Computed values

At the rSCAN level, a sheet of WSTe (remark: doubtful) shows a conduction band minimum below the vacuum level of 3.97 eV.
At the PET-MAD-S 1.6 (machine-learned potential) level, Mg3GaC (Pm-3m) shows a mean atomic volume of 16.7 Å³ per atom.
According to PET-OMat-S (machine-learned potential), C15 CaAl2 (Fd-3m) has a GH of 47.32 GPa, a Young's modulus (Voigt–Reuss–Hill average) of 109.8 GPa, a C11 of 108.1 GPa, a C12 of 26.83 GPa, a C44 of 52.38 GPa and a Poisson's ratio (Hill) of 0.161. In the lab, it shows a Young's modulus of 85.5 GPa (nanoindentation) and a C11 of 97 GPa.
According to DFT-r2SCAN, R8 germanium (R-3) has a mean density of states in a window of roughly ±0.2 eV centred on EF of 0.095 states/eV per atom.
At the DFT-PBEsol level, Sr2CaTi3O9 (P4/mmm) (at 4.5 GPa) shows a conduction-band effective mass of 0.52 m_e.
At the r2SCAN+rVV10 level, ZrReS2Te2 (P-6m2) (pressure: 0.5 GPa) shows a mean atomic volume of 22.7 Å³ per atom.
At the DFT-PBE level, SnZrN2 (Ima2) shows a conduction-band effective mass of 0.43 m_e.
According to DFT (LDA), Nb3SnS8 (R3m) has a mean atomic volume of 19.1 Å³ per atom.
According to LAK, Sr3Hf2SnO9 (P4/mmm) (pressure: 5 GPa) has a reciprocal of the direction-averaged inverse hole effective mass of 1.325 m_e.
At the MACE-MPA-0 (machine-learned potential) level, HgZnS2 (R3m) (with the lattice vectors of CdZnS2) shows a bulk elastic modulus of 62 GPa.
According to PET-OMat-S (machine-learned potential), hexagonal FeSe (P63/mmc) (remark: without LO-TO splitting) has a maximum zone-center phonon frequency (no LO-TO splitting) of 175 cm⁻¹.
According to MACE-MPA-0 (machine-learned potential), TaOSe (Cmmm) has a frequency of the lowest Γ-point optical mode (negative values denote imaginary frequencies) of 34.77 cm⁻¹.
At the PBE+D3(BJ) level, ReSeTe (P63mc) shows a D_calc of 10.27 g cm⁻³, a mean nearest-neighbour (NN) spacing of 2.583 Å, a lattice parameter a of 3.324 Å, a c of 13.27 Å and an average distance from the Re site to its 6 nearest neighbors of 2.624 Å.
According to DFT-PBEsol, Cd2SeTe (R-3m) has a mean density of states in a window of roughly ±0.2 eV centred on EF of 0.324 states/eV per atom and an average Fermi velocity of 4.608 10⁵ m/s.
At the PBE+D3(BJ) level, CuSn5O6 (Cm) (pressure: 10 GPa) shows a mean density of states in a window of roughly ±0.4 eV centred on EF of 0.268 states/eV per atom.
At the mBJ level, Ga2SeS (P63mc) (-2% uniaxial strain along [1-100]) shows a calculated lowest direct bandgap of 2.412 eV.
According to PBEsol+D3(BJ), 2H-CuAlO2 (P63/mmc) (+2.4% biaxial strain in the (0001) plane) has a calculated lowest direct bandgap of 2.544 eV.
According to DFT-PBEsol, MgFe6Ga6 (P6/mmm) has an E_form of -0.21 eV/atom.
At the SCAN level, CoNiGeSi (Pmm2) shows a mean density of states in a window of roughly ±0.2 eV centred on EF of 0.492 states/eV per atom and an average Fermi velocity of 3.239 10⁵ m/s.
At the DFT-PBEsol level, hcp cobalt (P63/mmc) shows a lattice parameter a of 2.453 Å, a c of 3.963 Å, a D_calc of 9.475 g cm⁻³, a mean nearest-neighbour (NN) spacing of 2.436 Å and a minimum distance from Co to any other atom of 2.436 Å. Experimentally, Co (P63/mmc) has a = 2.51, c = 4.068 Å (hcp, 298 K) and a density of 8.9 g/cm³ (hexagonal, 298 K).
At the DFT-PBEsol level, Ge2SnN4 (Cc) shows a frequency of the lowest Γ-point optical mode (negative values denote imaginary frequencies) of 92.61 cm⁻¹.
At the SevenNet-0+D3(BJ) (machine-learned potential) level, antimony(III) sulfide (C2/m) (-4.5% [100] uniaxial strain) shows a total energy per atom referenced to zero strain of 7.146 meV per atom and a longitudinal stress in uniaxial tension (+) or compression (−) of -2.192 GPa.
At the DFT-r2SCAN level, InGaSbAs (Cm) shows a mean density of states in a window of roughly ±0.4 eV centred on EF of 0.057 states/eV per atom.
According to DFT-PBE, La2Zn17 (R-3m) has a mean density of states in a window of roughly ±0.4 eV centred on EF of 0.275 states/eV per atom.
According to SevenNet-l3i5 (machine-learned potential), Rb3Ta2NbO9 (P-3m1) has an E_form of -2.49 eV/atom.
According to MACE-MPA-0 (machine-learned potential), ScHfSi (P63/mmc) has a bulk elastic modulus of 109 GPa.
At the DFT-PBE level, BaRbFe4As4 (Cmmm) (moments aligned ferromagnetically) shows a mean atomic volume of 20.1 Å³ per atom.
At the DFT-PBEsol level, potassium chromite (C2/m) (biaxially strained by -1% in the (100) plane) shows a lattice parameter a of 5.237 Å, a b-axis lattice constant of 3.019 Å, a c of 6.091 Å, a D_calc of 4.421 g cm⁻³, a mean nearest-neighbour (NN) spacing of 2.154 Å and a smallest first-neighbour distance of oxygen of 2.014 Å.
At the WC level, TaN (P-62m) (+3% biaxial strain in the (0001) plane) (remark: doubtful) shows a mean density of states in a window of roughly ±0.2 eV centred on EF of 0.104 states/eV per atom.
At the PET-MAD-S 1.6 (machine-learned potential) level, Al5PAs2Sb2 (Cm) (remark: without LO-TO splitting) shows a maximum zone-center phonon frequency (no LO-TO splitting) of 403 cm⁻¹.
At the optB88-vdW level, In2GaAl3P6 (P-4m2) shows a calculated electronic band gap of 1.62 eV.
According to PET-MAD-S 1.6+D3(BJ) (machine-learned potential), HfTiCl8 (P2) has an E_form of -2.02 eV/atom.